DFT results

| Crystal | Symmetry | Case | Method | Calculated smallest direct gap [eV] | measured |
|---|---|---|---|---|---|
| monoclinic GaAl$_{2}$In$_{3}$P$_{3}$As$_{3}$ | #8 | -1% uniaxial strain along [001] | HSE06@PBE | 1.796 | - |
| orthorhombic Zr$_{2}$SrBaO$_{6}$ | #65 | - | r2SCAN meta-GGA | 3.947 | - |
| monoclinic Ga$_{4}$ZnHgS$_{8}$ | #5 | - | HSE06@PBE | 2.579 | - |
| rhombohedral ordered AlP$_{0.5}$Sb$_{0.5}$ | #160 | at 2 GPa | HSEsol | 1.120 | - |
| ScN | F-43m | on the lattice of GaN | DFT (PBE) | 2.388 | unstrained ScN (rock-salt, Fm-3m): smallest direct gap 2.1 eV |
| InGaN2 | P3m1 | - | DFT (PBEsol) | 0.303 | In0.5Ga0.5N (alloy, wurtzite, P63mc): band gap 1.75 eV (film, 295 K, optical absorption) |
| trigonal ordered In$_{0.5}$Al$_{0.5}$P | #156 | +0.5% biaxial strain in the (0001) plane | GW (G₀W₀@PBE) | 1.917 | In0.5Al0.5P (zincblende random alloy, F-43m): smallest direct gap 2.6 eV (film, low-temperature optical absorption) |
| BeZnS2 | P3m1 | -3% biaxial strain in the (0001) plane | HSE06@PBE | 4.090 | - |